Calculated properties

ZrTi3N4 [C2/m], +2% biaxial strain in the (010) plane by PBE -> lattice constant a 10.38 Å, lattice constant b 3.034 Å, lattice constant c 5.450 Å, density 5.715 g/cm³, mean distance to the nearest neighbour 2.133 Å, shortest distance from Ti to its first shell of neighbours 2.103 Å
GaB2Al3Sb6 [No. 157] by revTPSS -> formation energy 0.2 eV per atom
Cu2NiCo2 [No. 156], under uniaxial strain of +1.5% in the [0001] direction, other dimensions fixed by PBEsol -> mean distance to the nearest neighbour 2.452 Å, shortest distance from Ni to its first shell of neighbours 2.436 Å, longest distance from Ni to its first shell of neighbours 2.494 Å
Co4GeSi3 [No. 4], under uniaxial strain of +3.6% in the [010] direction, other dimensions fixed by r2SCAN -> density of states within about 0.4 eV of the Fermi level 0.497 states/eV per atom, energy relative to the unstrained cell 14.71 meV/atom, uniaxial stress, positive in tension 10.88 GPa
ZnCdS2 [No. 164] by optB88-vdW -> volume 22 Å³ per atom
Pb4Zn2SeTe5 [Pm] by HSE06@PBE -> theoretical smallest direct gap 1.392 eV
Al2YTiO6 [No. 155] by MACE-MPA-0 (machine-learned potential) -> formation energy -3.1 eV per atom
gaspéite (nickel carbonate), under uniaxial strain of +2% in the [11-20] direction by r2SCAN -> volume 9 Å³ per atom [experiment: unstrained NiCO3 (R-3c): volume 9.05 Å³/atom (diffraction)]